{"compound": "La3CuSnSe7", "space_group": "P6_3", "system": "+1% biaxial strain parallel to (0001)", "method": "HSE06", "calculated energy band gap [eV]": 2.33}
{"compound": "TaW2ReS8", "space_group": "Cm", "system": "+2% uniaxial strain along [001]", "method": "rev-vdW-DF2", "calculated energy band gap [eV]": 0.00}
{"compound": "C4Br4S3", "space_group": "P-1", "system": "+1.5% biaxial strain parallel to (010)", "method": "DSH", "calculated energy band gap [eV]": 4.09}
{"compound": "ScPd5Ge2", "space_group": "Immm", "method": "PBEsol", "calculated energy band gap [eV]": 0.00}
{"compound": "fluorite CaF2", "system": "-1.5% biaxial strain parallel to (110)", "measured": "unstrained CaF2 (Fm-3m): band gap 12.1 eV", "method": "HSE06", "calculated energy band gap [eV]": 9.40}
{"compound": "Co5SnAs2", "space_group": "Immm", "method": "r2SCAN", "calculated energy band gap [eV]": 0.00}
{"compound": "W2RuCo2Si4", "space_group": "P3m1", "method": "HSE06", "calculated energy band gap [eV]": 0.55}
{"compound": "BaTiAs2O8", "space_group": "P-3", "system": "+1.5% biaxial strain in the (0001) plane", "method": "HSE06", "calculated energy band gap [eV]": 4.58}
{"compound": "CsBe4Bi3", "space_group": "P4/mmm", "method": "LDA (VWN)", "calculated energy band gap [eV]": 0.00}
{"compound": "CdZn4S2Se3", "space_group": "Imm2", "system": "-3% biaxial strain parallel to (100)", "method": "HSE06", "calculated energy band gap [eV]": 2.31}
{"compound": "PtCd4", "space_group": "Ccce", "system": "using the PtSn4 cell parameters", "method": "HSE06", "calculated energy band gap [eV]": 0.00}
{"compound": "V2GaC MAX phase", "system": "-1.2% biaxial strain parallel to (10-10)", "method": "HSE06", "calculated energy band gap [eV]": 0.00}
{"compound": "Ba2CuInO3S", "space_group": "P4/nmm", "system": "+1.5% [110]/[001] shear strain", "method": "HSE06", "remark": "doubtful: the cells may differ in a second way, such as a distortion that only some of them made, so their differences needn't come from the stated change", "calculated energy band gap [eV]": 1.71}
{"compound": "CoNiFe6", "space_group": "Cmmm", "method": "r2SCAN", "calculated energy band gap [eV]": 0.00}
{"compound": "In5GaP2As4", "space_group": "P4mm", "system": "at 4.5 GPa", "method": "HSE12s", "calculated energy band gap [eV]": 0.00}
{"compound": "C5FeSe5", "space_group": "C2/c", "system": "-1% biaxial strain parallel to (100)", "method": "LDA", "calculated energy band gap [eV]": 1.59}
{"compound": "CaV2O6", "space_group": "P-31m", "method": "HSE06", "calculated energy band gap [eV]": 3.13}
{"compound": "Y3PdIn5", "space_group": "P-62m", "system": "+1.5% uniaxial strain along [1-100]", "method": "HSE06", "calculated energy band gap [eV]": 0.00}
{"compound": "Ti5Co6Cu", "space_group": "Immm", "method": "HSEsol", "calculated energy band gap [eV]": 0.00}
{"compound": "Rb2TeCl6", "space_group": "Fm-3m", "system": "using the Rb2TeBr6 cell parameters", "measured": "unstrained Rb2TeCl6 (Fm-3m): optical gap 2.38 eV (300 K, diffuse reflectance)", "method": "r2SCAN0", "calculated energy band gap [eV]": 4.51}
{"compound": "Mg2TaN3", "space_group": "C2/c", "system": "-1.5% uniaxial strain parallel to [010]", "method": "HSE06", "calculated energy band gap [eV]": 2.66}
{"compound": "Sn2HfO4", "space_group": "P4_2/mbc", "method": "vdW-DF3-opt2", "calculated energy band gap [eV]": 1.88}
{"compound": "ε-TiO", "system": "-1.5% biaxial strain parallel to (0001)", "method": "HSE06", "calculated energy band gap [eV]": 0.00}
{"compound": "ZnMnO2F2", "space_group": "Cmmm", "method": "r2SCAN+rVV10", "calculated energy band gap [eV]": 0.00}